Computed values

Crystal	Space group	Functional	Remark	Volume per atom [Å³/atom]	experimental value
Cs2CdNiF6	Fm-3m	r2SCAN	not the ground state	16	-
Hf2TeSeH2I2	Pm	MACE-MPA-0+D3(BJ) (machine-learned potential)	-	22	-
Ca6Sc2N2Bi3Sb	C2	r2SCAN	-	25	-
In2Ga2Te3S3	Cm	LDA	-	26	-
YbSb2O4Br	P4/mmm	SevenNet-0 (machine-learned potential)	-	16	-
HfZrSnS2Se4	Cm	r²SCAN+D3(BJ)	-	25	-
Cu5Au3In	Imm2	PBEsol	-	14	-
HfZrNi3	Cmc21	HSE06	-	15	-
MoFe4	P-1	EAM (force field)	-	12	-
Hf2ZrS3Se3	P31m	MACE-MPA-0+D3(BJ) (machine-learned potential)	-	23	-
HfNiP	Pnma	SevenNet-0 (machine-learned potential)	-	14	-
Co4NiAl3	R3m	EAM (force field)	-	12	-
Fe3CoPdNi3	Pmm2	EAM (force field)	-	12	-
half-Heusler ZrCoBi	-	LDA	-	19	-
V2Ti2O7	P-1	r2SCAN	-	12	-
ScInW2O8	P-3m1	r2SCAN	-	18	-
Ag2GaAl4	R-3m	PBEsol	-	16	-
Ti3InO	Cmcm	r2SCAN	-	15	-
Y2Pd12BiSb	I4/mmm	PBEsol	-	16	-
Cd2Hg2SSe3	Amm2	SCAN+rVV10	-	28	-
B5P2AsSb2	C2	r2SCAN	-	14	-
CaSc4Pd5	P4/mmm	PBEsol	-	18	-
Zr2Pt3Se10	C2/m	rVV10	-	24	-
La2TeS2	Fddd	HSE06	-	35	-
Re3PtFe4	Fmm2	PET-OMat-S (machine-learned potential)	-	13	-
AlSiCN	P3m1	MACE-MPA-0+D3(BJ) (machine-learned potential)	-	10	-
FeRh2In	Fm-3m	MACE-MPA-0 (machine-learned potential)	-	15	-
CaTi2Ga4	I4/mmm	PET-OMat-S (machine-learned potential)	-	18	-
In2BiSb3	P-6m2	PET-OMat-S (machine-learned potential)	-	30	-
Sc2SbTe	R-3m	PET-MAD-S 1.6 (machine-learned potential)	-	26	-
NaAlSe2	I-42d	B1WC	-	26	NaAlSe2 (C2/c): volume = 24.88 Å³/atom (diffraction)
BaSrIrGa	Cm	PET-OMat-S (machine-learned potential)	-	35	-